Simulation summary

| formula | space group | case | functional | computed bandgap [eV] | measured |
|---|---|---|---|---|---|
| Al4 Bi3 In3 P4 | R3m | - | LDA | 0.00 | - |
| C2Cl4S2 | P21/c | at 6 GPa | GW (G₀W₀@HSE06) | 5.03 | - |
| Hg1 Se4 Zn3 | Amm2 | - | HSE06 | 1.40 | - |
| Ge1 Ru4 Si3 | R3 | - | HISS | 0.95 | - |
| Bi2 O2 Se1 | I4/mmm | - | HSE06 | 1.15 | - |
| Ge2 V1 | I4/mmm | - | MS2 | 0.00 | - |
| Ag4 Br5 Na1 | I4/mmm | (001) plane strained biaxially by -0.8% | GFN1-xTB (tight binding) | 1.85 | - |
| Al1 Cu5 | F-43m | lattice parameters set to Cu5Sn values | HSE06 | 0.00 | - |
| WMoS3Se | Cm | - | HSE06+D3(BJ) | 1.27 | - |
| Pb3GeO8 | R-3 | - | MS2 | 0.00 | - |
| Cu2 K2 S4 Th1 | C2/m | (100) plane strained biaxially by +1.5% | CAM-B3LYP+SOC | 4.94 | unstrained Cu2 K2 S4 Th1 (C2/m): optical gap = 2.17 eV (at an unstated temperature, by optical spectroscopy) |
| Br1 Cl5 Cs2 Ge1 | I4mm | - | HSE06 | 3.07 | - |
| As2 Nb1 | C2/m | (001) plane strained biaxially by +1% | r²SCAN | 0.00 | unstrained As2 Nb1 (C2/m): band gap = 0 eV (a metal, no gap) |
| tetragonal SrC2 | I4/mmm | -2.4% biaxial strain in the (110) plane | r²SCAN | 1.89 | - |
| Al1 As1 Ga3 Sb3 | Cm | - | AM05 | 0.00 | - |
| Al1 In1 P2 | P-4m2 | ε_biax = +1.5% in the (110) plane, all other strains zero | r²SCAN | 1.86 | In0.5Al0.5P (zincblende random alloy, F-43m): smallest direct gap = 2.6 eV (film, low-temperature optical absorption) |
| Cu2 Hf1 Sc2 | P-3m1 | - | HSEsol | 0.00 | - |
| C1 Si1 | P3m1 | (11-20) plane strained biaxially by -1.5% | HSEsol | 2.39 | unstrained C1 Si1 (6H, P63mc): band gap = 3.03 eV (0 K, indirect) |
| C2 Ca1 Cd1 N4 | R-3m | 1:1 superlattice | HLE17 | 3.77 | - |
| B1 Pt2 | Pnnm | - | PBEsol | 0.00 | - |
| WPtCuZn | F-43m | - | optB88-vdW | 0.00 | - |
| Heusler ScCu2In | Fm-3m | (001) plane strained biaxially by +2% | WC | 0.00 | - |
| S1 Te1 Zn2 | P-4m2 | +1.6% axial strain in the [001] direction | DD-PBE0 | 1.73 | unstrained ZnS0.5Te0.5 (alloy): band gap = 2.36 eV |
| Rh1 Ru1 Ta2 | Fm-3m | - | HSE06 | 0.00 | - |
| B1 Cl2 K1 O3 Zn2 | R32 | (0001) plane strained biaxially by -0.75% | PBE0 | 6.25 | unstrained B1 Cl2 K1 O3 Zn2 (R32): optical gap = 6.39 eV (UV absorption) |
| F2 H3 Na5 | C2/m | - | HSE06 | 5.29 | - |
| Sr2Ni3P4 | P-4m2 | - | LAK | 0.00 | - |
| Co1 Cu2 Pt6 W3 | Cmmm | - | HSE06 | 0.00 | - |
| 1T-HfS2 | - | under 2 GPa pressure | HSE06+D3(BJ) | 1.57 | HfS2 (P-3m1) at ambient pressure: band gap = 1.9 eV |
| Co1 Sn2 | I4/mcm | +3% axial strain in the [110] direction | PBEsol | 0.00 | - |
| cubic AgTaO3 | - | - | HSE06 | 3.44 | - |
| Cd3HgTe4 | P-43m | - | HSE06 | 1.08 | Cd0.75Hg0.25Te (alloy, F-43m): optical gap = 1.03 eV (film, electrodeposited, annealed at 300 C, optical absorption) |